Simulation summary

tetragonal In1 Ti1 Zn1 Zr1 (space group P4mm) was studied in PET-OMat-S (machine-learned potential), where its formation energy from the elements equals -0.2 eV per atom. Within rVV10, monoclinic Br4 I2 Nb1 O2 Ta1 (space group Cm) is found to have a formation energy from the elements of -1.6 eV per atom. Within GGA-PBEsol, trigonal In1 Mo2 O8 Sc1 (space group P-3m1) is found to have a formation energy from the elements of -2.2 eV per atom. Within GGA-PBEsol, rhombohedral Al1 Br1 F1 I1 (space group R3m) (remark: doubtful: it includes the strain energy of another functional's geometry) is found to have a formation energy from the elements of -1.3 eV per atom. orthorhombic ordered Ge0.25Sn0.75O (space group Amm2) was studied in r²SCAN+rVV10, where its formation energy from the elements equals -1.3 eV per atom. Within HSE, monoclinic Nb3 Ta2 W1 (space group Cm) is found to have a formation energy from the elements of 0.0 eV per atom. NaAgGa2O4 (space group R-3m) (1 + 1 superlattice) was studied in GGA-PBEsol, where its formation energy from the elements equals -1.5 eV per atom. tetragonal Ge2 Ni3 Pd1 (space group P4mm) was studied in LDA, where its formation energy from the elements equals -0.4 eV per atom. Within r²SCAN+D3(BJ)+SOC, H2InCl5 (space group P1) is found to have a formation energy from the elements of -0.9 eV per atom. Within MACE-MPA-0 (machine-learned potential), monoclinic Al1 Ga3 Ge1 Sb2 Te1 (space group Cm) is found to have a formation energy from the elements of -0.2 eV per atom. Within GGA-PBEsol, monoclinic Rb2 Sn1 Te4 Zn2 (space group C2/m) is found to have a formation energy from the elements of -0.6 eV per atom. orthorhombic LaNbO4 (lanthanum niobate) (space group Cmc21) was studied in r²SCAN+rVV10, where its formation energy from the elements equals -3.4 eV per atom. Within r²SCAN, tetragonal Ba2 In1 O4 (space group I4/mmm) is found to have a formation energy from the elements of -2.3 eV per atom. tetragonal Hf1 Si1 Ti1 (space group P4/nmm) was studied in HSE (remark: doubtful: it includes the strain energy of another functional's geometry), where its formation energy from the elements equals -0.8 eV per atom. Within HSE, In4GaPAs4 (space group Imm2) is found to have a formation energy from the elements of -0.4 eV per atom. monoclinic Ba1 Ga6 Sr5 (space group Cm) was studied in r²SCAN+SOC, where its formation energy from the elements equals -0.5 eV per atom. tetragonal Al2 Pt1 (space group I4/mcm) was studied in SCAN+rVV10 (remark: doubtful: it includes the strain energy of another functional's geometry), where its formation energy from the elements equals -0.9 eV per atom. When Al2 Pt1 (Fm-3m) is measured, the formation enthalpy is -252 kJ/mol (quoted from the de Boer and Pretorius compilations). trigonal Hg1 Pb2 Se2 Te1 (space group P-3m1) was studied in rSCAN, where its formation energy from the elements equals -0.4 eV per atom. Within GGA-PBEsol, tetragonal Si1 Ti1 Zn2 (space group P4/mmm) is found to have a formation energy from the elements of -0.4 eV per atom. Within r²SCAN+rVV10, NaScAg2Cl6 (space group R3) is found to have a formation energy from the elements of -1.7 eV per atom. hexagonal Ag1 Mg1 Zn1 (space group P-6m2) was studied in PET-MAD-S 1.6 (machine-learned potential), where its formation energy from the elements equals -0.1 eV per atom. trigonal Be1 Cd2 Se1 Te2 (space group P3m1) was studied in r²SCAN (remark: doubtful: it includes the strain energy of another functional's geometry), where its formation energy from the elements equals -0.5 eV per atom. Within HSE, orthorhombic Lu2 Mn3 Ni1 Sn4 (space group C222) (remark: doubtful) is found to have a formation energy from the elements of -0.3 eV per atom. Within MACE-MPA-0 (machine-learned potential), trigonal Ga3 Ge2 O14 Pb3 Sb1 (space group P321) is found to have a formation energy from the elements of -1.8 eV per atom. tetragonal C1 Lu8 Si5 (space group I-4) was studied in r²SCAN, where its formation energy from the elements equals -0.7 eV per atom. orthorhombic ordered Ga0.6Al0.4N (space group Imm2) was studied in r²SCAN, where its formation energy from the elements equals -1.0 eV per atom. tetragonal Fe1 Pt1 Si2 (space group P4/mmm) was studied in BLYP (remark: doubtful: it includes the strain energy of another functional's geometry), where its formation energy from the elements equals 0.1 eV per atom. Within HSE, hexagonal Ag1 Pd1 (space group P-6m2) is found to have a formation energy from the elements of -0.1 eV per atom. Within r²SCAN, orthorhombic Au2 Cs2 Hg1 Te4 Zn1 (space group C222) is found to have a formation energy from the elements of -0.6 eV per atom. tetragonal La1 Rh1 Si1 (space group P4/nmm) was studied in r²SCAN, where its formation energy from the elements equals -1.0 eV per atom. tetragonal Cu4 Hf1 Mg1 Zn2 (space group P4/mmm) was studied in GAM, where its formation energy from the elements equals -0.1 eV per atom. rhombohedral Al3 In1 P1 Sb3 (space group R3m) was studied in PET-OMat-S (machine-learned potential), where its formation energy from the elements equals -0.2 eV per atom.